Computed values

Q: What does GGA-PBE give for Ti3P2S3 (No. 189) (remark: doubtful)?
A: The density of states within about 0.2 eV of the Fermi level is 0.294 states/eV per atom.

Q: What does PBE+D3(BJ) give for InGa3Se4 (No. 156)?
A: The volume is 26 Å³ per atom.

Task: estimate the PW91 result for Pd4GeSi3 (Pm) (on the lattice of Ni4GeSi3).
Answer: density of states within about 0.2 eV of the Fermi level 0.227 states/eV per atom

Task: estimate the PET-OMat-S (machine-learned potential) result for Ru2RhNiAl4 (No. 166) (-2% uniaxial strain along [0001]).
Answer: volume 13 Å³ per atom

Q: What does WC give for Li2LaAl (No. 225)?
A: The density of states within about 0.2 eV of the Fermi level is 0.328 states/eV per atom.

Task: estimate the GGA-PBEsol result for NaLaTi2O6 (I-42m) (+2.4% biaxial strain in the (001) plane, other dimensions held).
Answer: energy relative to the unstrained cell 15.17 meV/atom and mean in-plane stress, positive in tension 8.800 GPa

Task: estimate the r²SCAN result for Mg3Ni2O6 (No. 167).
Answer: net magnetic moment 0.2 μB per atom

Q: What does vdW-DF-cx give for Bi2Se (No. 164)?
A: The density of states within about 0.4 eV of the Fermi level is 0.470 states/eV per atom.

Q: What does PET-OMAD-S+D3(BJ) (machine-learned potential) give for Y2Sc2AlInN6 (No. 10)?
A: The volume is 12 Å³ per atom.

Q: What does GGA-PBEsol give for cubic rubidium zinc fluoride (+0.75% shear strain between [110] and [001])?
A: The lowest optical phonon at the zone centre (negative if imaginary) is 115.2 cm⁻¹, the mean electronic relative permittivity is 2.545 and the long-wavelength refractive index (mean over directions) is 1.595.
As measured, unstrained RbZnF3 (Pm-3m) has a refractive index of 1.508 (powder, at 589 nm, grain immersion).

Q: What does vdW-DF give for Mg2AsI (No. 160) (on the lattice of Mg2AsBr)?
A: The lowest optical phonon at the zone centre (negative if imaginary) is 37.27 cm⁻¹.

Q: What does CHGNet 0.3.0 (machine-learned potential) give for Al2BAs3 (No. 156) (on the lattice of Ga2BAs3)?
A: The elastic constant C44 is 13.81 GPa, the Poisson's ratio (Hill average) is 0.432, the longitudinal speed of sound in a polycrystal is 4.470 km/s, the transverse speed of sound in a polycrystal is 1.546 km/s and the elastic Debye temperature is 193.1 K.

Task: estimate the PBE0@PBE result for Rb2TaNbO6 (Pm) (on the lattice of K2TaNbO6).
Answer: theoretical smallest direct gap 4.710 eV

Task: estimate the GGA-PBEsol result for HfTaAl3C4 (No. 187) (-1.6% uniaxial strain along [1-100]).
Answer: mean transverse strain 0.445 %

Q: What does GGA-PBEsol give for β-germanium nitride (No. 176) (+3% biaxial strain in the (0001) plane)?
A: The lowest optical phonon at the zone centre (negative if imaginary) is 106.0 cm⁻¹ and the mean electronic relative permittivity is 5.469.

Task: estimate the PBE+D3(BJ) result for WMoS3Se (P3m1) (-4.5% biaxial strain in the (0001) plane).
Answer: lowest optical phonon at the zone centre (negative if imaginary) 35.95 cm⁻¹, mean electronic relative permittivity 12.91 and long-wavelength refractive index (mean over directions) 3.592